Calculated properties

Within r2SCAN, Lu5Se6S2 (space group P4332) is found to have a cell volume per atom of 27 Å3/atom. Within HSE06, AlINiO6 (space group P42nm) is found to have a computed smallest direct band-gap energy Eg,dir of 3.20 eV and a computed band gap in the presence of spin-orbit coupling of 3.18 eV. Within r2SCAN, IrLi15Nb2O15 (space group C2/m) (remark: the magnetic order is undecided) is found to have a site magnetic moment (max.) of 0.85 μB and a Js of 0.07 T. Within r2SCAN, Ni13Ir3 (space group Amm2) is found to have a site magnetic moment (max.) of 0.95 μB, a Js of 0.77 T, a magnitude of the spin polarization at the Fermi level of 56 % and a FM stabilisation energy against the most favourable competing order of 45 meV per magnetic atom. A (103)-oriented surface of NNd5Se4 (space group P-1) was studied in r2SCAN (remark: on (103), N next to Nd, H to N and Nd), where its Ea(NH3* dissociation, r2SCAN) equals 0.59 eV and its r2SCAN saddle-point energy for NH3 dissociation equals -0.24 eV. BaN2Si (space group Cmce) was studied in HSE06, where its computed band gap equals 4.1 eV. In experiments on BaN2Si (Cmce), the band gap is 4.1 eV (powder, diffuse reflectance). Within r2SCAN, BaLa2O4 (space group Cmcm) is found to have a bulk elastic modulus of 99 GPa. Within r2SCAN, a (110)-oriented surface of F32LiPa4Tl11 (space group Amm2) is found to have an E_surf of 0.2 J/m². Ti3GaO (space group Cmcm) was studied in r2SCAN, where its degree of elongation of the equilibrium particle shape equals 1.13, its flatness of the Wulff construction equals 1.02, its surface area fraction of the dominant form on the equilibrium crystal shape equals 41 %, its Wulff-averaged surface energy equals 1.92 J/m², its formation energy of a 5 nm nanoparticle equals -1.249 eV atom⁻¹ and its Wulff shape sphericity Ψ equals 0.93. A (10-14)-oriented surface of NaRhS2 (space group R-3m) was studied in r2SCAN, where its E_vac − E_VBM equals 4.7 eV. Within r2SCAN, a (11-21)-oriented surface of Ni5Pa (space group P6/mmm) is found to have an E_surf of 2.2 J/m². Within r2SCAN, Ta2W4Mo3 (space group P3m1) is found to have a net spin moment of 0.0 μ_B/atom. A (411)-oriented surface of AgIn2Th4Zr (space group I4/mcm) was studied in r2SCAN, where its E_surf equals 1.2 J/m². Within r²SCAN+rVV10, Ta (space group Im-3m) is found to have a cell volume per atom of 18 Å3/atom. Measurements on it find a volume of 18.01 Å³/atom (diffraction). Within r²SCAN+rVV10, As2InLi5Te (space group I-4m2) is found to have a cell volume per atom of 20 Å3/atom. Within r²SCAN+rVV10, Cs6Sb3Sc (space group P21/m) is found to have a ΔHf of -0.7 eV atom⁻¹. Within HSE06, Ca2MgO6W (space group R3) (remark: without LO-TO splitting) is found to have a top zone-centre optical mode of 864 1/cm. In experiments on Ca2MgO6W (P21/c), the highest zone-centre phonon is 836 cm⁻¹ (powder, Raman). Within r2SCAN, a (010)-oriented surface of AlFeMn2Zr2 (space group Cmcm) is found to have a vacuum work function of 3.9 eV. Within r2SCAN, BaP3Rh5 (space group P4/nmm) is found to have a ΔHf of -0.9 eV atom⁻¹. Ag16O48PtTa14U (space group R-3) was studied in r²SCANh, where its mass density equals 9.36 g/cm3 and its energy relative to competing phases equals 5 meV per atom. The (201) surface of TlIn16Se7S16 (space group Pmm2) was studied in r2SCAN (remark: may be polar), where its E_surf equals 0.4 J/m². CsGaTe2 (space group C2/c) was studied in HSE06, where its computed band gap equals 2.1 eV. Au7In8SbSe16 (space group Pm) was studied in HSEsol, where its cell volume per atom equals 29 Å3/atom. Within r²SCAN+D4, Bi2Ir3Pt2Sb4 (space group P-3m1) is found to have a modulus of rigidity of 41 GPa and a Young's modulus of 109 GPa.